At the DFT-HSE06 level, trigonal LaSnSbO6 (P312) shows a computed least direct gap of 5.18 eV.
At the r2SCAN+U with independent particles and HSE06's gap, where absorption reaches 1 per μm level, CrVO4 (I41md) (gap: HSE06, wavelength: 589, thickness: 500) (remark: by direct transitions alone, 0.43 eV above the indirect gap) shows a photon energy at which absorption reaches 1 per μm of 1.78 eV.
At the a constant relaxation time in r2SCAN with spin-orbit coupling level, rhombohedral Sb2Te2Se (R3m) (temperature: 300, doping: 20) shows a Seebeck coefficient with 10²⁰ electrons per cm³ at 300 K from the bands alone of -38 μV/K and a Seebeck coefficient with 10²⁰ holes per cm³ at 300 K from the bands alone of 115 μV/K.
According to DFT-r2SCAN, tetragonal LaMoN2H (P4/mmm) has a shear modulus of 107 GPa and a Young's modulus of 274 GPa.
At the DFT-r2SCAN level, hexagonal LaNi2Be3 (P6/mmm) shows a volume of 13.3 Å³/atom.
According to GW (G0W0@r2SCAN), Tl4Ba3O5 (R3m) (start: r²SCAN) has a computed band gap of 2.60 eV.
At the r2SCAN+U level, monoclinic SrCrP2O7 (P21/c) (remark: the magnetic order is undecided) shows a net moment of 0.00 μB/atom.
According to DFT-HSE06, orthorhombic GaIrS3 (Cmc21) has a computed least direct gap of 2.41 eV.
At the DFT-HSE06 level, NaBiTc2O6 (R32) shows a volume of 11.7 Å³/atom.
According to r2SCAN+rVV10, IrTeI (Pnma) has an energy above competing phases of 49 meV/atom.
According to r2SCAN+U, cubic manganese dioxide (MnO2) (Pa-3) has a largest atomic moment of 2.63 μB, a magnetisation of 0.00 T and a lead of parallel spins over the best other order of -25.6 meV per magnetic atom. Experimentally, MnO2 (rutile, P42/mnm) has an ordered moment of 2.34 μB (for Mn, neutron scattering).
At the DFT-r2SCAN level, tetragonal CsZn4Sb3 (P4/mmm) shows an energy of formation of -0.24 eV/atom.
According to DFT-r2SCAN, monoclinic BaBe(PO4)F (Cc) has a net moment of 0.00 μB/atom.
At the r2SCAN+U level, KCoF4 (P21/m) shows a volume of 15.7 Å³/atom.
According to DFT-r2SCAN, cubic Cs2CoTlH6 (Fm-3m) has a volume of 15.9 Å³/atom.
According to vdW-DF3-opt2, monoclinic Er2AuCl7 (C2) has an energy of formation of -1.98 eV/atom.